DFT results

When Ga$_{7}$P$_{3}$Sb$_{4}$ (R3m) (+1% [0001] uniaxial strain) is calculated with BLYP+D3(BJ), the average volume per atom is 25.6 Å³/atom. When strontium manganese indium oxide (Sr$_{5}$Mn$_{2}$InO$_{10}$) (I4/mmm) is calculated with DFT (r2SCAN), the highest spin magnetic moment among all atomic sites is 3.290 μ_B. When the Hf-Au compound Hf$_{2}$Au (I4/mmm) (under biaxial strain of -1.5% in the (001) plane) is calculated with PET-MAD-S 1.6 (machine-learned potential), the average volume per atom is 20.0 Å³/atom. Experimentally, unstrained Hf2Au (I4/mmm) has a volume of 20.19 Å³/atom (diffraction). We ran PBE+D3(BJ) on Nb$_{2}$Mo$_{2}$Se$_{5}$Te$_{3}$ (Pm) (+0.8% [001] uniaxial strain) and found that its longest Mo bond length in the first coordination shell is 2.723 Å and its average lateral strain is -0.133 %. We ran PET-MAD-S 1.6 (machine-learned potential) on the Zr-Ta compound ZrTa$_{2}$ (I4/mmm) (-1.5% [001] uniaxial strain) and found that its average volume per atom is 19.8 Å³/atom. When cadmium magnesium selenide (CdMgSe$_{2}$) (Cm) is calculated with DFT (PBEsol), the average distance from the Mg site to its 4 nearest neighbors is 2.580 Å. We ran DFT (PBEsol) on tungsten titanium oxide (WTiO$_{4}$) (Cmmm) and found that its theoretical density is 7.601 g/cm³, its average nearest-neighbour interatomic distance is 1.971 Å, its cell parameter a is 6.630 Å, its cell length b is 6.859 Å, its c-axis length is 2.841 Å and its average distance from the W site to its 6 nearest neighbors is 1.998 Å. When the Au-Ni-In compound AuNiIn$_{8}$ (C222) is calculated with WC (remark: doubtful: the k-mesh, or the interpolation on it, may be too coarse), the density of states within about 0.2 eV of the Fermi energy is 0.464 states/eV per atom. When cesium potassium manganese fluoride (CsKMnF$_{6}$) (Cmcm) is calculated with PBE+U, the E$_{form}$ is -2.90 eV per atom. When trigonal Se (P3221) (+2.4% biaxial strain in the (0001) plane, other dimensions held) is calculated with r2SCAN+D3(BJ), the CBM effective mass is 0.24 m0. When manganese carbide (Mn$_{5}$C$_{2}$) (C2/c) (under biaxial strain of +3% in the (001) plane) is calculated with DFT (PBE), the density of states within about 0.4 eV of the Fermi energy is 1.149 states/eV per atom. We ran hybrid DFT (HSE06) on copper aluminum disulfide (P6$_{3}$/mmc) (constrained to the CuGaS$_{2}$ lattice) and found that its calculated electronic band gap is 2.51 eV. In the lab, unstrained CuAlS2 (chalcopyrite, I-42d) shows a band gap of 3.5 eV. We ran DFT (PBEsol) on Ca2TiSiO6 (P4/mmm) (P4/mmm order with 67% unlike pairs) and found that its average volume per atom is 10.2 Å³/atom. Experimentally, Ca2TiSiO6 (Fm-3m) has a volume of 10.17 Å³/atom (diffraction). We ran DFT (PBEsol) on Cs$_{2}$Ni$_{3}$P$_{2}$I$_{2}$ (Fmm2) (under biaxial strain of +0.5% in the (100) plane) and found that its cell parameter a is 6.280 Å, its cell length b is 15.01 Å, its c-axis length is 10.93 Å, its theoretical density is 4.884 g/cm³, its average nearest-neighbour interatomic distance is 2.593 Å and its minimum first-shell distance around Cs is 3.622 Å. When antifluorite magnesium plumbide is calculated with DFT (r2SCAN), the lowest zone-center optical phonon frequency (negative if imaginary) is 176.3 cm-1. When scandium nickel germanide (Sc$_{3}$NiGe$_{3}$) (Pnma) is calculated with DFT (PBE), the cell parameter a is 11.94 Å, the cell length b is 4.045 Å and the c-axis length is 10.30 Å. We ran DFT (PBE) on SrMnOS (R3m) (4 GPa) and found that its highest spin magnetic moment among all atomic sites is 4.355 μ_B. When lead zirconium hafnium oxide (Pb$_{3}$ZrHf$_{2}$O$_{9}$) (Pmm2) (constrained to the Pb$_{3}$ZrTi$_{2}$O$_{9}$ lattice) is calculated with DFT (r2SCAN), the lowest zone-center optical phonon frequency (negative if imaginary) is 22.64 cm-1, the average high-frequency dielectric constant is 5.574 and the long-wavelength refractive index n$_{∞}$ averaged over polarisation directions is 2.361. When Heusler LiAg$_{2}$Sn is calculated with DFT (r2SCAN), the average volume per atom is 18.2 Å³/atom. Measurements on LiAg2Sn (Fm-3m) find a volume of 17.90 Å³/atom (293 K, diffraction). When lithium indium oxide (P$\bar{6}$m2) is calculated with DFT (PBE), the lowest zone-center optical phonon frequency (negative if imaginary) is 172.8 cm-1. We ran LDA (VWN) on calcium bismuth selenide (Ca$_{2}$Bi$_{2}$Se$_{5}$) (P$\bar{3}$m1) (constrained to the Pb$_{2}$Bi$_{2}$Se$_{5}$ lattice) and found that its CBM effective mass is 0.19 m0. When niobium dioxide (I4$_{1}$/a) (-2.4% [001] uniaxial strain) is calculated with DFT (r2SCAN), the cell parameter a is 9.767 Å, the c-axis length is 5.848 Å, the theoretical density is 5.948 g/cm³, the average nearest-neighbour interatomic distance is 1.956 Å, the minimum first-shell distance around O is 1.930 Å and the longest O bond length in the first coordination shell is 2.157 Å. Experiment gives unstrained NbO2 (tetragonal, I41/a) a density of 5.9 g/cm³ (theoretical density). When Ga$_{4}$NP$_{3}$ (P$\bar{4}$m2) ([100], [001] shear strain component = +6.75%) is calculated with DFT (r2SCAN), the calculated minimum vertical band gap is 0.787 eV. We ran r2SCAN+D3(BJ) on Ga$_{2}$SeS (R3m) and found that its directionally averaged hole effective mass (harmonic mean) is 0.397 m0.